DFT results

## orthorhombic NaGe2N3 [Cmc21], -2.25% uniaxial strain along [010]
HSE06@PBE results
computed smallest direct gap: 3.813 eV

## zinc-blende SnC [F-43m]
GW (G0W0 from PBE) results
computed band gap: 1.30 eV

## WMo3S8 [P-6m2]
HSE06@PBE results
computed band gap: 1.38 eV

## InSb3Se4Te2, 2D slab
HSE06@PBE results
computed band gap: 0.94 eV

## hexagonal Ga2InBN4 [P-6m2]
RPBE results
remark: doubtful: it includes the strain energy of another functional's geometry
formation energy: 0.57 eV/atom

## hexagonal Ni2In [P63/mmc], at 8 GPa
r2SCAN meta-GGA results
volume: 13.0 Å³/atom
experiment: Ni2In (P63/mmc) at ambient pressure: volume 12.97 Å³/atom (diffraction)

## ZrCr3B2 [P6/mmm]
DFT (PBE) results
density of states within about 0.2 eV of the Fermi level: 0.651 states/eV per atom

## monoclinic In2GeSiO7 [Cm], +1% uniaxial strain along [010]
DFT (PBEsol) results
longest distance from Si to its first shell of neighbours: 1.658 Å
mean transverse strain: -0.345 %

## hexagonal niobium iron germanide (NbFe6Ge6) [P6/mmm], no spin
r2SCAN+rVV10 results
remark: doubtful: it includes the strain energy of another functional's geometry
energy relative to the ferromagnetic start: 671.5 meV per Fe atom

## cubic GdPd3 intermetallic [Pm-3m]
DFT (PBEsol) results
lattice constant a: 4.075 Å
density: 11.70 g/cm³
mean distance to the nearest neighbour: 2.881 Å
shortest distance from Pd to its first shell of neighbours: 2.881 Å
longest distance from Pd to its first shell of neighbours: 2.881 Å
experiment: a = 4.08 Å (diffraction)

## trigonal Al4Se3S [P3m1]
PBE+D3(BJ) results
remark: without LO-TO splitting
highest zone-center phonon frequency: 470 cm-1

## AlB2-type TiB2, -3% biaxial strain in the (11-20) plane
r2SCAN meta-GGA results
lowest optical phonon at the zone centre (negative if imaginary): 537.7 cm⁻¹